PdF₃ (space group R3̄); HSE06 hybrid DFT; calculated direct band gap 3.17 eV; mass per unit volume 5.02 g/cm^3
NaBaPtF (space group P4/nmm); HSE06 hybrid DFT; calculated direct band gap 1.96 eV; mass per unit volume 6.56 g/cm^3; energy relative to competing phases 181 meV/atom
Ca3(SO4)2(TeO3) (space group P1); HSE06 hybrid DFT; calculated direct band gap 6.12 eV
Na₂GaAlTe₄ (space group I4̄2m); HSE06 hybrid DFT; calculated direct band gap 1.51 eV
Ca₂Ni₅O₈ (space group C2/m); r2SCAN+U; calculated direct band gap 1.30 eV
RbScS₂ (space group R3̄m); HSE06 hybrid DFT; calculated direct band gap 3.69 eV
monoclinic Sr₂MnMoO₆; r2SCAN+U+rVV10; calculated direct band gap 1.27 eV
AgGaCl4 (space group P-42c); HSE06 hybrid DFT; calculated direct band gap 4.78 eV
Na₂FeBr₄ (space group Cmmm); HSE06 hybrid DFT; calculated direct band gap 3.77 eV
chalcopyrite CdSiAs₂; HSE06 hybrid DFT; calculated direct band gap 1.44 eV [experimental value: band gap 1.6 eV]
pseudocubic CdIn₂Se₄; HSE06 hybrid DFT; calculated direct band gap 1.82 eV [experimental value: smallest direct gap 1.64 eV (α, optical absorption)]
Cd₂HfF₈ (space group I4̄2m); HSE06 hybrid DFT; calculated direct band gap 7.28 eV